Computed values

In the lab, Al0.2In0.8P (P63mc) shows a band gap of 1.8 eV (nanostructure, 300 K, broad cathodoluminescence peak assigned to the shell). At the DFT-HSE06 level, In4AlP5 (I-4m2) shows a computed energy gap of 1.8 eV. At the OFR2 level, In<sub>3</sub>SeF<sub>7</sub> (#156) shows a computed energy gap of 2.8 eV. At the rVV10 level, a 2D slab of SrMgBiI (#166) (2 monolayers) shows a computed energy gap of 1.2 eV. According to HISS, a (001) film of Y5InTe4 (about 9 Å thick (on the ordered crystal's own axes), with Tl for the outermost In) has a computed energy gap of 0.0 eV. According to HISS, Co2VGe2 (I4/mmm) has a computed energy gap of 0.0 eV. According to DFT (LDA), the (110) facet of IrCuAl<sub>2</sub> (#67) (8.6 Å thick film) has a computed energy gap of 0.0 eV. At the DFT (LDA) level, Hf2MoWO10 (Pm) shows a computed energy gap of 1.0 eV. According to HISS, the (11-20) facet of Pb<sub>2</sub>CdSnTe<sub>4</sub> (#160) (6.7 Å thick film) has a computed energy gap of 0.8 eV. At the DFT (LDA) level, TaTiW2Mo2 (I4/mmm) shows a computed energy gap of 0.0 eV. According to HSE03, the (001) facet of TaSn (#198) (10.8 Å thick film) has a computed energy gap of 0.0 eV. According to DFT-r2SCAN, the (110) facet of AgCu<sub>4</sub> (#123) (7.6 Å thick film) has a computed energy gap of 0.0 eV. At the DFT-HSE06 level, the (110) facet of Sc<sub>2</sub>IrAl (#123) (4.7 Å thick film) shows a computed energy gap of 0.0 eV. According to DFT-HSE06, a (101) slab of Sc<sub>3</sub>PdGa<sub>2</sub> (around 9 Å thick, {310} surface in the parent cubic setting) has a computed energy gap of 0.0 eV. At the DFT (LDA) level, the (0001) facet of Au<sub>2</sub>ZnGa<sub>2</sub> (#164) (15.8 Å thick film) shows a computed energy gap of 0.0 eV. According to DFT-PBEsol, the (010) facet of VCr (#65) (6.2 Å thick film) has a computed energy gap of 0.0 eV. At the DFT-PBEsol level, the (010) facet of Sr<sub>3</sub>Mg<sub>2</sub>Au<sub>3</sub>Sn (#38) (13.5 Å thick film) shows a computed energy gap of 0.0 eV.